r²SCAN predicts that Mg₂Cd₃TeS₄ (space group Cmc2₁) has a bulk modulus of 54 GPa.

r²SCAN gives Sc₅AsSe₄ (space group Immm) a bulk modulus of 88 GPa.

r²SCAN gives La2O (space group P4/mmm) a bulk modulus of 74 GPa.

r²SCAN predicts that Be2Ge2AsP3 (space group C2) has a bulk modulus of 87 GPa.

r²SCAN gives Tb₂Cr₂C₃ (space group C2/m) a bulk modulus of 155 GPa.

r²SCAN gives Ti₂Mn₃Si (space group P6₃/mmc) a bulk modulus of 107 GPa.

r²SCAN gives Zr₅Co (space group Cmcm) (spin polarization neglected) a bulk modulus of 110 GPa.

r²SCAN predicts that hexagonal Pd₂Si has a bulk modulus of 192 GPa.

r²SCAN predicts that ThCr2Si2-type BaCo₂As₂ has a bulk modulus of 71 GPa.

r²SCAN gives FePt₆Zn (space group P4/mmm) a bulk modulus of 242 GPa.

r²SCAN predicts that Ta₃Pd₇Au₂ (space group I4/mmm) has a bulk modulus of 225 GPa.

r²SCAN predicts that Fe₃Pt₄Cu (space group P4/mmm) has a bulk modulus of 216 GPa.

r2SCAN+U predicts that thallium jarosite (TlFe₃(SO₄)₂(OH)₆) has a bulk modulus of 50 GPa.

r²SCAN predicts that BaAg3Al2 (space group Cmcm) has a bulk modulus of 60 GPa.

r²SCAN gives SrMnN₂ (space group Pbca) a bulk modulus of 100 GPa.

In experiments on MgCr2O4 (Fd-3m), the bulk modulus is 198.2 GPa (powder, synchrotron XRD in diamond-anvil cell to 10 GPa). PBEsol predicts that MgCr₂O₄ (space group Fd-3m) has a bulk modulus of 183 GPa.